Simulation summary

CuO$_2$Pd (#53) / r2SCAN+U / ρ 7.23 g/cm3 / formation energy ΔE$_{cp}$ relative to the most competing phases -38 meV per atom
BaNi$_2$O$_4$Sr (#139) / r²SCAN (remark: the magnetic order is undecided) / total magnetic moment per atom 0.2 μ_B/atom
Ni$_2$O$_4$Sn (#65) / r2SCAN+U / formation energy per atom -1.4 eV/atom
silver antimony sulfide (#15) / r²SCAN / bulk modulus 42 GPa
CCr$_6$Ga$_2$GeN$_2$ (#166) / r²SCAN / shear modulus of elasticity 77 GPa / Young's modulus 194 GPa
HfMo3O6 (P2/m) / r²SCAN / average volume per atom 12 Å³ per atom
CTeTi$_3$ (#63) / r2SCAN+rVV10 / total magnetic moment per atom 0.0 μ_B/atom
BaO$_3$Os (#194) / PBEsol / shear modulus of elasticity 49 GPa / Young's modulus 133 GPa
B$_2$Mn$_4$SiW(105) (#140) / r²SCAN / specific surface energy 2.3 J m⁻²
As$_2$Li$_2$Mg (#12) / r2SCAN+rVV10 / formation energy ΔE$_{cp}$ relative to the most competing phases 100 meV per atom / density of states at the Fermi energy 0.01 per eV per atom
K$_2$LiO$_9$Ta$_3$ (#55) / r²SCAN / total magnetic moment per atom 0.0 μ_B/atom
Al$_2$Cs$_{26}$P$_6$Te$_7$ (#147) / r2SCAN, harmonic / lowest Γ-point optical phonon frequency (r2SCAN, negative if imaginary) -11 1/cm / highest optical phonon frequency at the Gamma point calculated with r2SCAN without LO/TO splitting 410 1/cm / largest-magnitude imaginary frequency in the r2SCAN phonon spectrum (shown as negative, 0 if none) -11 1/cm / ω$_{max}$ (r2SCAN) 419 1/cm
BrO$_6$P$_2$Pm (#12) / r2SCAN+rVV10 / formation energy per atom -2.6 eV/atom
Al$_4$As$_2$Se$_3$ (#9) / r2SCAN+rVV10 / formation energy per atom -0.8 eV/atom
Fe$_2$Ga$_4$Mg$_3$Te$_{12}$ (#121) / r2SCAN+rVV10 / shear modulus of elasticity 15 GPa / Young's modulus 38 GPa
Li$_8$RhS$_6$ (#148), double counting: fixed, bands: r2scan, kelvin: 600 / r2SCAN+DMFT at 600 K with a fixed double counting, paramagnetic / DMFT-calculated electronic gap of the paramagnet 0.0 eV / DMFT mass renormalization 1.10 / DMFT Sommerfeld coefficient per mole of formula units 23.9 mJ/(mol K²) / DMFT long-time local moment along one axis in the paramagnetic state, maximum over sites 0.21 μ_B / maximum instantaneous local moment along a single axis (DMFT) 1.21 μ_B
ZnGe$_2$(NH$_3$)$_2$(CH$_3$)$_2$S$_4$ (#24), start: r²SCAN / G0W0 from r2SCAN / minimum direct band gap E$_g$ (G0W0 on r2SCAN) 5.52 eV / lowest direct bandgap relative to the fundamental bandgap (one-shot GW from r2SCAN) 0.00 eV
O$_7$SrTe$_2$Zn$_2$ (#155) / HSE06 / computed E$_{gap}$ 3.8 eV
CNb$_3$Si (#63) / r²SCAN / total magnetic moment per atom 0.0 μ_B/atom
F$_9$LiMn$_2$ (#150) / r²SCAN / formation energy per atom -2.7 eV/atom
B$_6$C$_2$F$_{12}$ (#148) / rev-vdW-DF2 / crystal lattice energy 68.5 kJ/mol
SrGaSn5 (P3m1) / r²SCAN / ρ 5.50 g/cm3 / formation energy ΔE$_{cp}$ relative to the most competing phases 12 meV per atom / atomization energy per atom 3.26 eV/atom / density of states at the Fermi energy 0.07 per eV per atom
HgNi$_8$O$_9$ (#166) / r2SCAN+U / bulk modulus 194 GPa
spinel magnesium thioaluminate / HSE06 / computed E$_{gap}$ 3.5 eV; vs experiment: MgAl2S4 (Pnma): optical gap 4.33 eV (at 13 K, by optical absorption, on a single crystal)
α-copper gallium oxide / r2SCAN+rVV10 / ρ 6.36 g/cm3 / formation energy ΔE$_{cp}$ relative to the most competing phases -10 meV per atom / atomization energy per atom 4.77 eV/atom; vs experiment: density 6.034 g/cm³ (X-ray)
AgBa$_4$MgSi$_2$ (#140) / r²SCAN / total magnetic moment per atom 0.0 μ_B/atom
aluminum phosphate (#136) / r2SCAN, of the electrons alone, at long wavelengths / refractive index 1.384 / birefringence magnitude 0.002; vs experiment: AlPO4 (berlinite, P3121): refractive index 1.524 (at 589 nm)
FeIr$_2$Re$_3$ (#187) / r²SCAN / total magnetic moment per atom 0.0 μ_B/atom
O$_5$Ti$_2$Zn$_2$ (#11) / r2SCAN+U / average volume per atom 11 Å³ per atom
BiNbO4 (Cc) / HSE06 / computed E$_{gap}$ 4.5 eV; vs experiment: BiNbO4 (phase not stated): band gap 3.5 eV
OsTe$_4$Ti$_2$ (#8) / r2SCAN+rVV10 / computed E$_{gap}$ 0.0 eV
Cr$_2$Ga$_4$Lu(110) (#139) / PBEsol / specific surface energy 1.6 J m⁻²